AuPt2Hf in #139, +0.5% biaxial strain parallel to (001); HSE06 hybrid DFT; atomic volume 16.7 Å3/atom
ordered In0.75Ga0.25Bi in #121; r2SCAN meta-GGA; atomic volume 36.8 Å3/atom
LiZnP in F-43m; GGA-PBEsol; atomic volume 15.2 Å3/atom; vs measured: volume 16.08 Å³/atom (diffraction)
RuCrZrV in #99; GGA-PBEsol; atomic volume 14.5 Å3/atom
InTi2 in #63; MS-PBEl; atomic volume 18.5 Å3/atom
ordered MgSe0.5Te0.5 in #160; r2SCAN meta-GGA; atomic volume 29.8 Å3/atom
CsCaI3 in Cmcm; HSE06 hybrid DFT; atomic volume 45.6 Å3/atom
ordered Hf2.5Zr0.5As4 in #82; r2SCAN+SOC; atomic volume 19.1 Å3/atom
SnAgSb2 in #65; mBEEF; atomic volume 25.5 Å3/atom
InIr2Zr in #225; r2SCAN meta-GGA; atomic volume 17.3 Å3/atom
ordered CsK0.5Rb0.5O2Cl in #8; GGA-PBEsol; atomic volume 27.4 Å3/atom
MnK2F2Cl4 in #139; r2SCAN meta-GGA; atomic volume 22.8 Å3/atom
Mg2Ge2PBiAs2 in #5; GGA-PBEsol; atomic volume 25.8 Å3/atom
Si7C in #25; r2SCAN meta-GGA; atomic volume 17.3 Å3/atom
PtSiGe in Pmn21; HSE06 hybrid DFT; atomic volume 16.6 Å3/atom
2H-SnS2 in P-3m1; r2SCAN+D3(BJ); atomic volume 23.0 Å3/atom